DFT results

## α-GeSe [Pnma], sheet, 1 layer
r2SCAN meta-GGA results
electron affinity: 3.32 eV
observed: GeSe (Pnma): electron affinity = 4.27 eV (ionisation energy less the band gap)

## CuPt-ordered Ga0.5Al0.5As (11-20) surface, 12.0 Å thin film
PET-OMat-S (machine-learned potential) results
surface energy: 0.63 J/m2

## B20 NiSi
DFT (PBEsol) results
density of states within about 0.4 eV of the Fermi level: 0.360 states/eV per atom

## ZnI2, freestanding sheet
DFT (PBEsol) results
ionization energy: 5.98 eV

## BiSb3Te6, sheet
HSE06@PBE results
ionization energy: 5.14 eV

## VNbC2 [No. 166], neutral antisite vanadium on the Nb sublattice, calculated in a cell of 28 atoms
LAK results
density of states within about 0.4 eV of the Fermi level: 0.451 states/eV per atom

## LaY2LuO6 (11-20) surface [No. 156], 5.5 Å thin film
RPBE results
electron affinity: 0.56 eV

## MgZn5O6 (1 0 0) surface [No. 5], 14.5 Å thin film
PBE+D3(BJ) results
ionization energy: 6.11 eV

## Li2PdGa [F-43m]
DFT (PBE) results
density of states within about 0.2 eV of the Fermi level: 0.370 states/eV per atom
mean Fermi velocity: 8.472 10⁵ m/s

## GeHf3O8 [No. 5]
r²SCAN+rVV10 results
calculated widest gap near the Fermi level: 4.925 eV
calculated gap between filled and empty levels: 4.925 eV

## stishovite (SiO2), (1 1 0) slab, 9.0 Å thin film
DFT (PBE) results
surface energy: 1.14 J/m2
observed: SiO2 (amorphous): mean surface energy = 0.26 J/m² (siloxane (Si-O-Si) surface)

## PbSnSe2 [No. 166], neutral antisite Se on the Sn sublattice (SeSn), pure-element reservoirs, 28-atom supercell
PET-MAD-S 1.6 (machine-learned potential) results
defect formation energy: 1.87 eV

## Pd2PtCo3O6, (100)-oriented slab, ca. 13 Å thick, in the ordered crystal's own setting, outermost O sites occupied by Se
DFT-LDA results
work function: 5.26 eV

## AlB2-type ZrB2 (11-20) surface [No. 191], 6.3 Å thin film
r2SCAN meta-GGA results
remark: doubtful: the k-mesh, or the interpolation on it, may be too coarse
density of states within about 0.2 eV of the Fermi level: 0.332 states/eV per atom

## 6R-TaS2, freestanding sheet, 3-layer
PBE+D3(BJ) results
work function: 5.92 eV
observed: TaS2 (P63/mmc): work function = 5.6 eV

## Pb3Ge2Si [No. 156]
DFT (PBE) results
volume: 32.6 Å³/atom

## ordered Sn0.5Ge0.5Sb2Te4 [No. 8]
HSE06@PBE results
remark: doubtful: the step to a band edge, which was taken from another method's bands, may not hold here
calculated smallest direct gap: 0.200 eV

## WGeSi (0 0 1) surface [No. 63], 4.6 Å thin film
DFT (PBEsol) results
surface energy: 2.12 J/m2

## PtNiGe [Pmmn], (100) surface, 9.8 Å film
r2SCAN meta-GGA results
surface energy: 1.22 J/m2

## HfSiO4 [No. 65], substitutional P impurity at the O site (PO) (next to 1 Si), 12.5% P doping
DFT (PBEsol) results
lattice constant a: 7.478 Å
lattice constant b: 6.448 Å
lattice constant c: 2.999 Å
mean distance from the doped site to its nearest neighbour: 2.208 Å
change in volume per atom: 18.74 %

## RuIr (0 0 1) surface [No. 59], 9.5 Å thin film
DFT (PBE) results
work function: 4.83 eV

## CdZnSeTe [P3m1], (11-20) surface, 4.3 Å film
revPBE results
electron affinity: 2.82 eV

## ScGe2SbS5 [No. 156]
r2SCAN meta-GGA results
hole mass (harmonic mean over directions): 0.807 m_e

## SiSe2 (1 1 0) surface [No. 122], 8.5 Å thin film
DFT-LDA results
electron affinity: 4.55 eV